r²SCAN+rVV10 predicts that trigonal Ta2MoSe4Te2 in P3m1 has a volume per atom of 24.1 Å³ per atom.
PBEsol predicts that monoclinic CsK2TlCl4 in P2/m has a n(193 nm) of 1.608, an imaginary refractive index (193 nm) of 0.725 and a n∞ (orientational average) of 1.686.
r²SCAN+D3(BJ) predicts that triclinic C7H7ClO4 in P-1 ((010)-plane biaxial strain: +1.5%) has a volume per atom of 10.1 Å³ per atom. Experimentally, unstrained C7H7ClO4 (P-1) has a volume of 10.36 Å³/atom (120 K, diffraction).
r²SCAN+D3(BJ) predicts that monoclinic VSnNbS6 in Cm has a ρ of 4.108 g/cm³, a mean nearest-neighbor separation of 2.423 Å, an a-axis lattice constant of 13.21 Å, a unit-cell parameter b of 3.473 Å, a c-axis lattice parameter of 8.277 Å and a conventional unit-cell parameter β of 104.5 deg.